First-principles data

BaMgAl (space group I4/mmm), -1% uniaxial strain along [110]
functional: HSE06
theoretical energy gap: 0.00 eV

cubic BaZrO3 (space group Pm-3m)
functional: HSE12
theoretical energy gap: 5.21 eV
lab value: band gap = 5.33 eV (cubic perovskite)

Ni2AgCuIn2 (space group P3m1)
functional: HSEsol
theoretical energy gap: 0.00 eV

cubic TiV2Mo intermetallic (space group Fm-3m)
functional: HSE06
theoretical energy gap: 0.00 eV

rutile stannic oxide (space group P4_2/mnm), shear strain of +3% between the [100] and [001] directions
functional: HSE06
theoretical energy gap: 2.79 eV
lab value: unstrained SnO2 (P42/mnm): band gap = 3.6 eV (bulk)

tetragonal MgPtGa3 intermetallic (space group I4mm)
functional: HSE06
theoretical energy gap: 0.00 eV

monoclinic calcium magnesium tin nitride (CaMg3SnN4) (space group Cm)
functional: TASK
theoretical energy gap: 1.97 eV

tetragonal strontium gold gallium nitride (SrAuGaN) (space group P4/nmm)
functional: HISS+SOC
theoretical energy gap: 0.00 eV

scheelite-type calcium molybdate, uniaxial [110] strain of +1.5%
functional: r2SCAN0
theoretical energy gap: 6.09 eV
lab value: unstrained CaMoO4 (tetragonal scheelite, I41/a): band gap = 3.79 eV (powder, UV-vis diffuse reflectance)

monoclinic copper gallium oxide (space group C2/m)
functional: evGW0@r2SCAN
theoretical energy gap: 2.38 eV
lab value: CuGaO2 (delafossite): optical gap = 3.6 eV (direct absorption edge)

orthorhombic TaTi2Ni6Al3 intermetallic (space group Immm)
functional: MS-B86bl
theoretical energy gap: 0.00 eV

rhombohedral magnesium mercury zinc telluride (Mg2HgZn2Te5) (space group R3m), shear strain of +4.5% between the [0001] and [11-20] directions
functional: r2SCAN+D4
theoretical energy gap: 1.06 eV

tetragonal ZrVSn intermetallic (space group P4/nmm)
functional: LDA
theoretical energy gap: 0.00 eV

silicon-III, (001) biaxial strain, ε = -0.8%
functional: HSE06
theoretical energy gap: 0.00 eV
lab value: unstrained Si (BC8, Ia-3): band gap = 0.03 eV (direct)

monoclinic barium niobium oxide (Ba2Nb2O7) (space group C2/m), uniaxial [010] strain of -1.5%
functional: r2SCAN
theoretical energy gap: 4.82 eV

hexagonal yttrium titanium boride (YTiB4) (space group P6/mmm)
functional: r2SCAN
theoretical energy gap: 0.00 eV

MgScNO (space group P4/mmm)
functional: HSE06
theoretical energy gap: 2.00 eV

rhombohedral yttrium scandium indium nitride (YSc2In2N5) (space group R-3m), (0001) biaxial strain, ε = -0.75%
functional: r2SCAN
theoretical energy gap: 1.65 eV

tetragonal Ba4AsBiO (space group I4mm), keeping the Ba4SbBiO lattice
functional: r2SCAN+rVV10
theoretical energy gap: 0.93 eV

orthorhombic TiTa2Mo3 intermetallic (space group Cmm2)
functional: HSE12s
theoretical energy gap: 0.00 eV

B-vanadium(V) oxide, shear strain of +4.5% between the [001] and [010] directions
functional: DD-PBE0
theoretical energy gap: 2.40 eV
lab value: unstrained V2O5 (orthorhombic layered (Pmmn)): optical gap = 2.38 eV (optical reflectance)

tetragonal manganese iron nitride (MnFe7N2) (space group I4/mmm)
functional: r2SCAN
theoretical energy gap: 0.00 eV

monoclinic lithium yttrium chloride (LiYCl4) (space group C2/m)
functional: HSE06+D3
theoretical energy gap: 5.21 eV

tetragonal ordered TiIn0.5Al0.5 (space group I-4m2)
functional: WC
theoretical energy gap: 0.00 eV